Computed values

PBEsol, with HSE06's band energies gives Cd2ZnSe3 [Imm2] an acoustic-mode share of the resistance to electron transport, to the nearest 5 percent of 0.00 %, an electron momentum scattering time of 63 fs, a mobility of electrons along the most favourable axis, calculated with full matrix elements of 880 cm²/Vs, an absolute value of the Seebeck coefficient S at n = 10¹⁸ cm⁻³ (n-type, same model) of 200 μV/K, a conduction-band density-of-states mass from the HSE06 band structure of 0.12 m_0 and a product of the electron mobility and the 3/2 power of the relative DOS effective mass of 36 cm²/Vs.
When YCo2B2 (I4/mmm) is measured, the volume is 11.84 Å³/atom (diffraction). r2SCAN gives YCo₂B₂ [I4/mmm] a V/N of 11.8 Å^3/atom.
an independent-particle absorption spectrum (r²SCAN, shifted to HSE06's gap) gives Lu4Al2O9 [P21/c] (gap: HSE06, wavelength: 589, thickness: 500) a calculated offset of the absorption edge above Eg of 0.06 eV, a refractive index at 589 nm of 1.86 and an optical birefringence at 589 nm of 0.022.
r2SCAN gives a (221) slab of Os₂TaAl [Fm3̄m] a surface energy of 3.53 J/m^2.